Calculated properties

With r2SCAN meta-GGA, we obtain for ZrWO5 (I4mm, no. 107) a theoretical energy gap of 1.77 eV.
With HSE06@PBE, we obtain for Ag2TaNbO6 (R3, no. 146) (+2% biaxial strain parallel to (0001), zero out-of-plane strain) a theoretical energy gap of 3.80 eV.
Calculations on Ba2Hf2P3Cl3 (P-6m2, no. 187) (-4.5% (0001) biaxial strain) with GGA-PBEsol yield a theoretical energy gap of 0.00 eV.
In experiments on ZrSiO4 (I41/amd), the band gap is 6.5 eV (body-centred tetragonal, approximate experimental value). With MS2, we obtain for ZrSiO4 (I41/amd, no. 141) a theoretical energy gap of 5.15 eV.
With GGA-PBE, we obtain for La2Co2I (P-6m2, no. 187) a theoretical energy gap of 0.00 eV.
Calculations on MnHgPI (P3m1, no. 156) with GGA-PBE yield a theoretical energy gap of 0.00 eV.
With GGA-PBEsol, we obtain for TiNbMo2N4 (Cm, no. 8) (at 1.5 GPa) a theoretical energy gap of 0.00 eV.
In experiments on unstrained KF (Fm-3m), the optical gap is 9.8 eV (lowest absorption peak). Calculations on KF (Fm-3m, no. 225) (-2% uniaxial deformation along [001]) with HSE06 hybrid DFT yield a theoretical energy gap of 8.32 eV.
With GW (G0W0 from PBEsol), we obtain for InAl2P3 (Imm2, no. 44) a theoretical energy gap of 2.20 eV.
With r2SCAN meta-GGA, we obtain for Li4LaNbN4 (P2/m, no. 10) a theoretical energy gap of 1.16 eV.
Calculations on ScAlN2 (Cm, no. 8) (-1.5% uniaxial deformation along [001]) with GGA-PBEsol yield a theoretical energy gap of 2.28 eV.
With GGA-PBEsol, we obtain for MgHg3Zn4S8 (Pm) (+1.5% uniaxial strain along [100]) a theoretical energy gap of 0.64 eV.
Calculations on AlGaAsP (Pmm2, no. 25) (-2.4% (010) biaxial strain) with HSE06@PBE yield a theoretical energy gap of 1.73 eV.
With HSE06@PBE, we obtain for BaPbO2 (Pma2, no. 28) (+2% uniaxial deformation along [100]) a theoretical energy gap of 2.44 eV.
Calculations on berthierite (FeSb2S4) (Pnma) (+2.4% biaxial strain in the (001) plane) with PBE0 yield a theoretical energy gap of 2.45 eV.
With r2SCAN meta-GGA, we obtain for Ta2NbMoP4 (P3m1, no. 156) (+4.5% biaxial strain parallel to (0001), zero out-of-plane strain) a theoretical energy gap of 0.00 eV.
With HSE06@PBE, we obtain for PbSiC2 (P3m1, no. 156) a theoretical energy gap of 1.53 eV.
With DFT-LDA, we obtain for K4PbTe3 (I4/mcm, no. 140) (lattice fixed to that of Tl4PbTe3) a theoretical energy gap of 0.53 eV.
With PBEsol+D3(BJ), we obtain for Sn2GeSiO8 (Cmmm, no. 65) (+2.4% uniaxial deformation along [001]) a theoretical energy gap of 1.03 eV.
Measurements on In3PAs2 (alloy, F-43m) find a band gap of 0.7 eV (0 K, transmission edge and photoluminescence). Calculations on In3PAs2 (I-4m2, no. 119) with HSE06 hybrid DFT yield a theoretical energy gap of 0.90 eV.
Experiment gives HfN (Fm-3m) at ambient pressure a band gap of 0 eV (a metal, no gap). With DFT-LDA, we obtain for rock-salt HfN (at 20 GPa) a theoretical energy gap of 0.00 eV.
With r2SCAN meta-GGA, we obtain for Mo6SbS8 (R-3) (+4.5% biaxial strain in the (0001) plane) a theoretical energy gap of 0.00 eV.
With DFT-LDA, we obtain for YInGa2O6 (P-3m1, no. 164) (+3% (0001) biaxial strain) a theoretical energy gap of 1.74 eV.
Calculations on β-Ge3N4 (P63/m) (-3.6% biaxial strain in the (0001) plane, other dimensions held) with HSE06@PBE yield a theoretical energy gap of 4.34 eV.